DFT results

formula & space group & system & functional & calculated energy band gap [eV] & expt. \\
\hline
Ca3 F8 Mg1 & Cmmm & -2% (010) biaxial strain & HSE06@PBE & 8.74 & - \\
orthorhombic GeS & Pnma & +3% equibiaxial strain in (100), other strain components zero & rSCAN & 1.62 & unstrained GeS (Pnma): band gap 1.59 eV (single crystal, room-temperature absorption) \\
Mg1 O6 Pt1 Sr3 & R$\bar{3}$c & - & HSE06@PBE & 4.29 & - \\
Ca1 Pd2 Si2 & I4/mmm & at 6 GPa & LDA & 0.00 & - \\
Au2SiCO & Amm2 & - & GGA-PBEsol & 0.00 & - \\
ordered In$_{0.75}$Ga$_{0.25}$Te$_{0.5}$Se$_{0.5}$ & P3m1 & -3.6% (0001) biaxial strain & B3LYP & 1.25 & - \\
cubic RbCdF3 & Pm-3m & - & GW (G0W0 from PBEsol) & 6.07 & - \\
Ge1 Li2 O4 Zn1 & C2/m & - & HSE06@PBE & 4.51 & - \\
Cu1 S2 Sb1 & Pnma & -0.5% axial strain in the [001] direction & HSE & 1.48 & Cu1 S2 Sb1 (Pnma): band gap 1.5 eV (direct, p-type) \\
ordered Ba$_{0.5}$Ca$_{0.5}$CuSe$_{2}$ & P4/mmm & - & GGA-PBE & 0.00 & - \\
zinc-blende GaP & F-43m & - & r²SCAN & 1.86 & band gap 2.35 eV \\
As2 S3 & - & isolated sheet & HSE06@PBE & 2.78 & - \\
Sc2TaNbO8 & C2 & on the lattice of Y2TaNbO8 & GGA-PBE & 3.22 & - \\
Al8 Ba1 Zr1 & C2/m & - & r²SCAN & 0.00 & - \\
cubic BaTiO$_{3}$ & - & +1.5% axial strain in the [110] direction & GW (G0W0 from PBE) & 2.96 & unstrained BaTiO3 (Pm-3m): band gap 3.41 eV (thermal gap from high-temperature equilibrium conductivity (above 600 C), conductivity minimum vs PO2) \\
Cl1 Cs1 & Pm$\bar{3}$m & -4.5% (110) biaxial strain & HSE06@PBE & 6.28 & unstrained Cl1 Cs1 (Pm-3m): band gap 8.3 eV \\
Bi1 O6 Sr2 Ta1 & R$\bar{3}$ & +3% equibiaxial strain in (0001), other strain components zero & HSE & 3.36 & - \\
hexagonal-diamond Ge & P63/mmc & +2% uniaxial strain along [11-20] & GFN1-xTB (tight binding) & 0.00 & - \\
HgZnS2 & P3m1 & +3% uniaxial strain along [11-20] & GGA-PBEsol & 0.34 & - \\
ordered Mg$_{0.8}$Cd$_{0.2}$O & I4/m & - & HSEsol & 3.73 & - \\
Al1 La2 Lu1 O6 & C2/m & -1.6% axial strain in the [001] direction & PBE+D3 & 3.79 & - \\
cuprite Cu$_{2}$O & - & - & GW (G0W0 from LDA) & 1.38 & band gap 2.0 eV (cuprite) \\
Cd1 Cl2 & - & isolated sheet & HSE06@PBE & 5.18 & - \\
Ti3Ni3Al2 & Pm & +2% uniaxial strain along [001] & GGA-PBE & 0.00 & - \\
ordered Mg$_{0.5}$Zn$_{0.5}$SiN$_{2}$ & Pc & +2.4% axial strain along [010] at fixed cross-section & HSE & 4.77 & - \\
Ge1 Hg1 Te2 & - & isolated sheet & LDA & 0.00 & - \\
Ba1 O6 Sn1 Sr1 Zr1 & P4$_{2}$/m & - & HSE & 5.84 & - \\
ordered Ge$_{0.5}$Si$_{0.5}$C & P3m1 & - & HSE06@PBE & 2.60 & - \\
S1 Se1 W1 & P$\bar{3}$m1 & +0.75% axial strain in the [11$\bar{2}$0] direction & B3LYP & 1.71 & S1 Se1 W1 (P3m1): optical gap 1.9 eV (film, 1 layer, 0 K, photoluminescence) \\
SrHF & F-43m & +0.75% biaxial strain in the (001) plane & HSE06@PBE & 5.83 & - \\
rock-salt PbTe & - & - & GW (G0W0 from PBE) & 0.96 & band gap 0.29 eV (cubic, 300 K) \\
ordered Ge$_{0.25}$Si$_{0.75}$ & P2$_{1}$/m & - & r²SCAN & 0.49 & - \\